First-principles data

PET-OMAD-S (machine-learned potential) gives Al₇As₄Sb₃ in R3m, no. 160 a mean atomic volume of 25 Å^3/atom.

PET-OMat-S+D3(BJ) (machine-learned potential) gives Mg6ZnS7 in R-3m (-0.75% biaxial strain in the (0001) plane) a mean atomic volume of 17 Å^3/atom.

In the lab, SrPd2 (Fd-3m) shows a volume of 19.77 Å³/atom (diffraction). r2SCAN gives cubic Laves phase SrPd₂ in Fd3̄m, no. 227 a mean atomic volume of 20 Å^3/atom.

Experiment gives Li2AuBi (F-43m) at ambient pressure a volume of 18.38 Å³/atom (diffraction). MACE-MPA-0 (machine-learned potential) gives Li₂AuBi in F4̄3m, no. 216 (pressure: 7.5 GPa) a mean atomic volume of 17 Å^3/atom.

PBEsol predicts that hexagonal antiperovskite NaBa₃N (-1% (101̄0) biaxial strain) has a mean atomic volume of 41 Å^3/atom.

SevenNet-0 (machine-learned potential) predicts that MgZn₄O₅ in R3m, no. 160 (+1% (0001) biaxial strain) has a mean atomic volume of 13 Å^3/atom.

CHGNet 0.3.0 (machine-learned potential) predicts that BaSrTi2O6 in Fm-3m (-3% uniaxial strain along [001]) has a mean atomic volume of 13 Å^3/atom.

PET-OMat-S (machine-learned potential) predicts that Ga₂Al₃P₃As₂ in R3m, no. 160 (+0.75% (0001) biaxial strain) has a mean atomic volume of 22 Å^3/atom.

r2SCAN gives LuF3 in P-3m1 (-3.6% uniaxial strain along [0001]) a mean atomic volume of 13 Å^3/atom.

SevenNet-0 (machine-learned potential) predicts that La₂FeAlO₆ in P4/mmm, no. 123 has a mean atomic volume of 12 Å^3/atom.

SevenNet-l3i5 (machine-learned potential) gives ThCr2Si2-type LaCo₂P₂ a mean atomic volume of 16 Å^3/atom.

SevenNet-0 (machine-learned potential) predicts that Au3Ag3In2Sn in P3m1 has a mean atomic volume of 24 Å^3/atom.

rev-vdW-DF2 gives MgGe₂SnTe₅ in P3m1, no. 156 a mean atomic volume of 28 Å^3/atom.

PET-OMAD-S (machine-learned potential) gives Sn₃C₂Ge in P3m1, no. 156 (pressure: 12 GPa) a mean atomic volume of 17 Å^3/atom.

Measurements on LiBr (Fm-3m) at ambient pressure find a volume of 20.81 Å³/atom (diffraction). rSCAN predicts that rock-salt lithium bromide (pressure: 1.5 GPa) has a mean atomic volume of 20 Å^3/atom.

MACE-MPA-0 (machine-learned potential) gives SmTiO₂S in P4/mmm, no. 123 a mean atomic volume of 15 Å^3/atom.